| Formula | Space group | Case | observed | Theory | Remark | Result |
|---|---|---|---|---|---|---|
| B1 Fe1 Ni1 | - | (010)-cut slab, film thickness ca. 8 Å, Miller indices {100} in the underlying tetragonal lattice, Co substitution at the outermost Fe positions | - | DFT-PBEsol | - | mean nearest-neighbor separation 2.025 Å; thickness excluding van der Waals radii 6.395 Å; distance from a substituted site to the nearest host atom in the film 1.942 Å |
| δ-titanium dihydride | Fm-3m | neutral titanium vacancy (V(Ti)), calculated in a cell of 48 atoms | - | DFT (LDA) | - | average DOS within approximately ±0.4 eV of the Fermi level 0.437 states/eV per atom |
| Co3Ir | P63/mmc | (0001) surface, 4.1 Å film | - | DFT-PBE | - | surface energy 2.1 J m-2 |
| cobalt disilicide | P4/mmm | (110) surface plane, 3.8 Å slab | - | DFT-PBEsol | - | surface energy 1.7 J m-2 |
| Hf3 S1 Se7 Zr1 | Cm | 2D form, 1-layer | - | DFT-PBE | - | E_vac − E_CBM 5.2 eV |
| Zr2InC MAX phase | - | (11-20) surface plane, 5.0 Å slab | - | r²SCAN+rVV10 | - | average DOS within approximately ±0.2 eV of the Fermi level 0.668 states/eV per atom |
| Dy1 Fe2 Ge2 | I4/mmm | - | - | DFT-PBE | - | average DOS within approximately ±0.2 eV of the Fermi level 1.762 states/eV per atom; near-E_F spin polarization -74.18 %; maximum site-projected spin moment 4.583 μB |
| silver(I) chloride | R-3m | substitutional cadmium impurity at the silver site (Cd(Ag)), 6.25% Cd doping, +2.4% biaxial strain in the (111) plane | - | DFT-PBEsol | - | lattice constant a 3.942 Å; unit cell dimension c 9.158 Å; avg. dopant–NN distance (6 neighbors) 2.691 Å; per-atom volume change ΔV/V_0 1.322 % |
| TiSnTe4 | Imma | - | - | AM05 | doubtful: it includes the strain energy of another functional's geometry | E_f -0.4 eV/atom |
| BaCdPF | P4/nmm | (100) surface, 6.6 Å film | - | r²SCAN+D3(BJ) | - | E_vac − E_CBM 2.7 eV |
| Ge10 Si1 Sn1 | Pm | - | - | DFT (r2SCAN) | - | average DOS within approximately ±0.4 eV of the Fermi level 0.028 states/eV per atom |
| NbWMo2S8 | P1 | As substituting for S (site 5 of 8), 1 in 24 | - | PBE+D3(BJ) | - | ΔE_sub 1.9 eV |
| ZnCdTe2 | I-42d | (110) surface, 8.9 Å film | - | PBE0@PBE | - | calculated band gap E_g 3.1 eV |
| tetragonal strontium magnesium molybdenum oxide | - | - | band gap = 2.7 eV (powder, diffuse reflectance) | DFT-PBE | - | calculated band gap E_g 2.3 eV |
| cobalt metal | - | (0001)-cut slab, t ≈ 14 Å, outermost Co atoms replaced with Rh | - | DFT-PBE | - | magnetic moment per atom 1.3 μB per atom |
| PbCdSeTe | R3m | (11-20) surface, 4.4 Å film | - | HSE06@PBE | - | calculated band gap E_g 2.7 eV |
| SrF2 | Pnma | (001) surface, 3.7 Å film | SrF2 (fluorite, Fm-3m): surface energy = 0.26 J/m² (controlled cleavage) | PET-MAD-S 1.6 (machine-learned potential) | - | surface energy 0.5 J m-2 |
| α-elemental iron | - | (001) surface plane, 18.4 Å slab | Fe (Im-3m): mean surface energy = 2.1 J/m² (generally measured just below the melting point) | MACE-MPA-0 (machine-learned potential) | - | surface energy 2.5 J m-2 |
| Ge1 Mg1 O4 Sn2 | Pm | - | - | DFT (LDA) | - | hole effective mass m_h* harmonically averaged over directions 1.141 m₀ |
| Cu4 Zn1 | I4/m | (110) surface plane, 8.2 Å slab | - | PET-MAD-S 1.6 (machine-learned potential) | - | surface energy 1.9 J m-2 |
| C1 Mo1 N1 Ta1 | P-6m2 | (11-20) surface plane, 4.4 Å slab | - | DFT (r2SCAN) | - | mean nearest-neighbor separation 2.070 Å; slab thickness between the outermost nuclei 2.870 Å; shortest interatomic contact 1.983 Å |
| vacancy-ordered double perovskite Cs2SnBr6 | Fm-3m | (111) surface, 18.7 Å film | - | HSE06@PBE | - | VBM depth below vacuum 7.1 eV |
| Bi2 Se4 Zn1 | - | 2D form | - | hybrid DFT (HSE06) | - | VBM depth below vacuum 5.8 eV |
| Ba1 S3 Ta1 | P63/mmc | (10-10) surface plane, 5.9 Å slab | - | DFT-PBE | - | work function Φ 2.7 eV |
| Al2 As1 Ga2 Sb3 | Pm | - | - | DFT-PBE | - | average distance d_avg from Sb to the 4 nearest atoms 2.670 Å; average distance d_avg from As to the 4 nearest atoms 2.553 Å |
| Bh-ordered CoPt | - | (11-20) surface plane, 9.4 Å slab | - | DFT-PBE | doubtful: it includes the strain energy of another functional's geometry | surface energy 2.4 J m-2 |
| Hf2W2C3 | R-3m | - | - | DFT-PBE | - | average DOS within approximately ±0.4 eV of the Fermi level 0.449 states/eV per atom |
| In4 S1 Se3 | Cm | 2D form, 1-layer | - | HSE06@PBE | doubtful | VBM depth below vacuum 6.5 eV |
| lead dibromide | P63mc | neutral bromine vacancy (V(Br)) (site 1 of 2), calculated in a cell of 24 atoms | - | rev-vdW-DF2 | - | average nearest-neighbor outward relaxation at the defect site -0.231 Å; max. displacement of host atoms 0.397 Å |
| Mg3La3Tl2Ga | P-6 | - | - | DFT-PBE | - | cell volume per atom 28 Å^3/atom |
| Fe1 Ni1 Pt1 | P3m1 | (11-20) surface plane, 4.0 Å slab | - | DFT-PBEsol | - | mean nearest-neighbor separation 2.414 Å; slab thickness between the outermost nuclei 2.653 Å; shortest interatomic contact 2.269 Å |
| half-Heusler YNiBi | - | substitutional lead impurity at the bismuth site (Pb(Bi)), 1 out of 8 | - | MACE-MPA-0 (machine-learned potential) | - | ΔE_sub 0.6 eV |